Calculated properties

Crystal  Space group  System  Theory  Remark  Result  lab value
rock salt ZrN  Fm-3m  -  PBE+SOC  -  bulk modulus B 240 GPa  bulk modulus 216 GPa (single crystal, from measured single-crystal elastic constants)
Al1 O4 Ru2  Fd-3m  -  PET-OMat-S (machine-learned potential)  -  bulk modulus B 208 GPa  -
Au2 La1 Mn1  P4/mmm  -  DFT (r2SCAN)  -  magnetization M 1.07 μB per atom  -
Nb1 S1 Se1  P-6m2  under uniaxial strain of -3% in the [0001] direction  PBE+D3(BJ)  -  unit-cell parameter a 3.368 Å; c lattice constant 22.98 Å; mass per unit volume 5.999 g cm⁻³; average distance from each atom to its closest neighbor 2.514 Å; shortest Nb nearest-neighbour distance 2.459 Å; longest Nb bond length in the first coordination shell 2.590 Å  -
Re1 S1 Te1  P6_3mc  with the lattice vectors of WSTe  PBE+D3(BJ)  -  density of electronic states g(E) within roughly 0.2 eV on either side of the Fermi level 0.808 states/eV per atom  -
Pd1 Pt1 Si2  Pmn2_1  -  DFT (r2SCAN)  -  density of electronic states g(E) within roughly 0.2 eV on either side of the Fermi level 0.223 states/eV per atom  -
Ru1 Sb4  P2_1/c  -  DFT (PBE)  -  bulk modulus B 79 GPa  -
cubic antiperovskite Na3OCl  -  -  DFT-LDA  -  atomic volume 16.9 Å³ per atom  volume 18.18 Å³/atom (diffraction)
O6 Pb2 Sn1 Ti1  Pmm2  -  DFT (PBEsol)  without LO-TO splitting  maximum zone-center phonon frequency (no LO-TO splitting) 719 cm-1  -
As1 B3 In1 N3  P3m1  -  DFT (PBEsol)  -  formation enthalpy -0.10 eV atom⁻¹  -
Bi1 Ge2 In3 S8  C222  -  DFT (PBE)  -  atomic volume 22.9 Å³ per atom  -
AgTaNbMo3  Cmm2  -  PET-OMat-S (machine-learned potential)  without LO-TO splitting  maximum zone-center phonon frequency (no LO-TO splitting) 228 cm-1  -
Br1 In1  -  two-dimensional (2D) nanosheet  DFT (PBEsol)  -  ionisation energy 5.10 eV  -
La5 O9 Sc1  R3  -  DFT (PBE)  -  computed band-gap energy 3.83 eV  -
Si2CGe  P3m1  -  DFT (PBEsol)  -  formation enthalpy 0.36 eV atom⁻¹  -
Na2Te  P63/mmc  -  WC  -  computed band-gap energy 0.97 eV  -